First-principles data

At the DFT-r2SCAN level, Th<sub>7</sub>Cd<sub>2</sub>As<sub>5</sub> (thorium cadmium arsenide) in Cmmm, No. 65 shows a shear elastic modulus of 36 GPa and an E-modulus of 96 GPa.
At the DFT-PBEsol level, L12 ScAl<sub>3</sub> shows a shear elastic modulus of 75 GPa and an E-modulus of 177 GPa. Measurements on it find a shear modulus of 68 GPa and a Young's modulus of 166 GPa (295 K).
At the r²SCAN+rVV10 level, ordered In<sub>0.5</sub>Ga<sub>0.5</sub>Sb<sub>2</sub> in Cm, No. 8 shows a volume per atom of 31.2 Å³ per atom.
According to DFT-r2SCAN, Re<sub>3</sub>Tc<sub>5</sub>OsGe (rhenium technetium osmium germanide) in Amm2, No. 38 has a shear elastic modulus of 125 GPa and an E-modulus of 332 GPa.
According to r²SCAN+rVV10, NbAsO<sub>3</sub> in P-1, No. 2 has a net spin moment of 0.00 μB per atom.
According to DFT-r2SCAN, SrBiNbO<sub>5</sub> (strontium bismuth niobium oxide) in Pca2<sub>1</sub>, No. 29 has a volume per atom of 14.5 Å³ per atom.
At the DFT-r2SCAN level, KAgFe<sub>2</sub>S<sub>4</sub> (potassium silver iron sulfide) in Pc, No. 7 shows a volume per atom of 23.2 Å³ per atom.
According to r²SCAN+rVV10, the (101) surface of CuAu-type NaBi has a work function φ of 3.60 eV.
At the r²SCAN+U level, MnO (manganese oxide) in Pca2<sub>1</sub>, No. 29 shows a shear elastic modulus of 23 GPa and an E-modulus of 63 GPa. When MnO (cubic, Fm-3m) is measured, the Young's modulus is 173 GPa (293 K, polycrystal average from single-crystal data). When MnO (manganosite, Fm-3m) is measured, the shear modulus is 68.7 GPa (single crystal, 298 K, Hill average from single-crystal moduli).
According to DFT-r2SCAN, YOsO<sub>4</sub> (yttrium osmium oxide) in P2<sub>1</sub>/c, No. 14 has a formation energy from the elements of -2.33 eV/atom.
At the r²SCAN+rVV10 level, Ti2VMoTe5 in C2/m shows a highest magnetic moment on any atom of 2.39 μB, a J<sub>s</sub> of 0.00 T and a magnitude of the spin polarisation of the Fermi-level density of states of 0.00 %.
According to DFT-r2SCAN, Mg3ScN3 in P31 has a net spin moment of 0.00 μB per atom.